crystal, space group, case, experiment, method, result
HgCd2S2Te, P3m1, at the lattice parameters of HgZn2S2Te, -, HSE06, computed Eg (direct) 0.155 eV
Sn7S6Se, R-3, on the lattice of Pb7S6Se, -, HSE06, computed Eg (direct) 0.307 eV
GaAl3P4, Pmm2, -, -, DD-RSH-CAM, computed Eg (direct) 2.323 eV
Ag2TiBr6, R-3, -, -, SCAN+rVV10, computed Eg (direct) 1.157 eV
Be2Cd3SSe4, Imm2, -, -, r2SCAN, computed Eg (direct) 1.830 eV
HgCd4S3Se2, Imm2, -, -, r2SCAN, computed Eg (direct) 0.894 eV
Zn7HgSe7Te, P3m1, "under uniaxial strain of +2% in the [0001] direction, other dimensions fixed", -, PBE0, computed Eg (direct) 1.609 eV
platinum pernitride (PtN2), Pa-3, uniaxial [001] strain of +0.5%, -, LAK, computed Eg (direct) 2.132 eV
AgHg2AlS4, I-42m, -, -, mTASK, computed Eg (direct) 1.635 eV
C8H7ClO2Ru, P-1, +2% biaxial strain in the (001) plane, -, r²SCAN+D3(BJ), computed Eg (direct) 2.975 eV
Sc2Y2GaN5, R-3m, -, -, HISS, computed Eg (direct) 2.716 eV
ruthenium tetroxide (RuO4), C2/c, -, -, GW (G0W0 from r²SCAN), computed Eg (direct) 5.654 eV
carbon ditelluride (CTe2), Pbcn, -, -, HSE06+D3, computed Eg (direct) 1.598 eV; harmonic mean of the directional hole effective masses 0.491 mₑ
WMoAs2Br2, P3m1, (0001) in-plane biaxial strain of +2%, -, GW (G0W0 from PBEsol), computed Eg (direct) 1.145 eV
Ag3Hg2F7, I4/mmm, at 16 GPa, -, BEEF-vdW, computed Eg (direct) 0.260 eV
GeSi13, Cm, -, -, HSE06@PBE, computed Eg (direct) 1.343 eV
La3Al15Ti5O37, Cc, -, -, HISS, computed Eg (direct) 3.937 eV
InAl5N6, P3m1, (0001) in-plane biaxial strain of -3%, -, LDA (VWN), computed Eg (direct) 1.181 eV
ZnCd3S4, Pm, -, -, PBEsol, computed Eg (direct) 1.196 eV
SrCaO4, C2, -, -, r2SCAN, computed Eg (direct) 3.948 eV
NaS2TaO7, Cmcm, -, -, rev-vdW-DF2, computed Eg (direct) 2.812 eV
Ca3SiO, Imma, -, "band gap = 0.87 eV (powder, diffuse reflectance)", evGW@r²SCAN, computed Eg (direct) 0.958 eV
Mg2Hg2ZnSe5, R3m, -, -, HSE06, computed Eg (direct) 0.941 eV
K2TeBrCl5, I4mm, uniaxial [100] strain of +1.2%, -, LDA, computed Eg (direct) 2.449 eV